First-principles data

formula; symmetry; case; functional; remark; result; expt.
Cs2K2AuCl3; P4/mmm; -; N12-SX; -; effective mass of electrons 0.69 mₑ; -
Ca2LaTaO6; C2/m; -; r²SCAN+D3(BJ); -; effective mass of electrons 0.81 mₑ; -
HfIr3; Pm-3m; -; r2SCAN; -; bulk modulus 304 GPa; bulk modulus = 279 GPa (powder, high-pressure X-ray diffraction)
15R-zinc sulphide; R3m; -; HISS+SOC; -; calculated Eg^dir 3.954 eV; ZnS (sphalerite, F-43m): band gap = 3.54 eV (298 K)
CdZnS₂; P3m1; -1% (0001) biaxial strain; PBEsol; without LO-TO splitting; maximum zone-center phonon frequency (no LO-TO splitting) 330 cm-1; -
Cs₂AuCdI; P4/nmm; at p = 4 GPa; r2SCAN; without LO-TO splitting; maximum zone-center phonon frequency (no LO-TO splitting) 124 cm-1; -
Pb3Zr2HfO9; P3m1; -; LDA; doubtful: it includes the strain energy of another functional's geometry; ΔEf -2.88 eV/atom; -
SrMg2PtZn; I4mm; -; PBEsol; -; "density of electronic states g(E) within roughly 0.2 eV on either side of the Fermi level 0.481 states/eV per atom; polycrystalline shear modulus in the Voigt-Reuss-Hill approximation 23.21 GPa; polycrystalline Young's modulus (Hill) 60.43 GPa; elastic stiffness c11 73.38 GPa; elastic stiffness c12 34.13 GPa; elastic stiffness c13 39.63 GPa"; -
Te₂P₂S; R3̄m; -; HISS+SOC; -; calculated bandgap 0.79 eV; -
ZrTiGe₂Si₂; C2/m; -; PBEsol+DMFT; -; "highest long-lived on-site d-electron moment in the paramagnetic (PM) phase 0.145 μ_B; largest unscreened (instantaneous) d-shell local moment 1.632 μ_B; quasiparticle mass renormalisation 1.063"; -
Ca₃Se₂Te; P3̄m1; -; LDA; -; "elastic stiffness c13 35.93 GPa; elastic stiffness c33 85.85 GPa; elastic stiffness c44 43.05 GPa; Poisson's ratio (Hill) 0.235; longitudinal acoustic velocity (polycrystalline average) 4.769 km s⁻¹; vt (polycrystal) 2.806 km s⁻¹"; -
Y₂PTe; C2/m; -; r2SCAN; -; calculated bandgap 0.00 eV; -
SiC; Imm2; at 15 GPa; GW (G0W0 from HSE06); -; calculated Eg^dir 2.614 eV; SiC (3C, F-43m) at ambient pressure: smallest direct gap = 6.0 eV (298 K)
TlInO₂; R3̄m; -; r2SCAN; -; "crystallographic density Dx 9.396 g/cc; mean distance to the closest neighbouring atom 2.381 Å; lattice parameter along the a axis 3.335 Å; c 19.34 Å; average of the 6 shortest interatomic distances from the Tl site 2.859 Å"; -
CaPdCuP₂; I4̄m2; -; SG4; -; V/N 15.6 Å^3/atom; -
B₆N₂P₂SbAs; P1; -; HSE06; -; V/N 11.8 Å^3/atom; -
Co4AlIn2Ge; Pmmm; -; optB86b-vdW; doubtful: it includes the strain energy of another functional's geometry; ΔEf -0.04 eV/atom; -
Al₂NP; P4̄m2; -; vdW-DF3-opt2; -; bulk modulus 124 GPa; -
GaBNAs; Pmc2₁; -; PBEsol; -; "density of electronic states g(E) within roughly 0.2 eV on either side of the Fermi level 0.064 states/eV per atom; polycrystalline shear modulus in the Voigt-Reuss-Hill approximation 69.22 GPa; polycrystalline Young's modulus (Hill) 178.5 GPa; Poisson's ratio (Hill) 0.289; longitudinal acoustic velocity (polycrystalline average) 6.476 km s⁻¹; vt (polycrystal) 3.527 km s⁻¹"; -
Sc2CoGa; P4/mmm; -; r2SCAN; doubtful; V/N 17.3 Å^3/atom; -
Hf₃ZrGe₄Sb₄; I4mm; at p = 3 GPa; r2SCAN; -; change in cell volume -2.629 %; -
Ba6PtAg; Amm2; -; optPBE-vdW; -; density of electronic states g(E) within roughly 0.2 eV on either side of the Fermi level 1.117 states/eV per atom; -
Cu₅Sn; R32; -; mBEEF; -; V/N 13.0 Å^3/atom; -
BaLaRu₂Ge₂; P4mm; -; HSE06; -; bulk modulus 40 GPa; -
Ti₂SnO₆; Ima2; -; r2SCAN; -; ΔEf -2.60 eV/atom; -
Na₂MnSnS₄; I4̄; -; SCAN+rVV10; -; maximum local spin moment 4.371 μ_B; -
Sr₂Fe₂OSe₂F₂; I4/mmm; at p = 8 GPa; HSE06; doubtful; calculated bandgap 1.30 eV; -
TaWS₃Te; P3m1; -; rVV10; -; lowest zone-center optical phonon frequency (negative if imaginary) 21.61 cm-1; -
CaGe₃S₄; Pm; -; rVV10; -; V/N 22.5 Å^3/atom; -
Cd4HgSeTe4; I-4; -2.4% uniaxial strain along [110]; HSE06; -; lowest zone-center optical phonon frequency (negative if imaginary) 34.47 cm-1; -
LiScSn2O6; R3; +2.4% uniaxial strain along [0001]; PBEsol; -; lowest zone-center optical phonon frequency (negative if imaginary) 155.9 cm-1; -
magnesium tin nitride; R3m; -; HSE06; -; calculated Eg^dir 0.724 eV; MgSnN2 (alloy, Fm-3m): band gap = 2.3 eV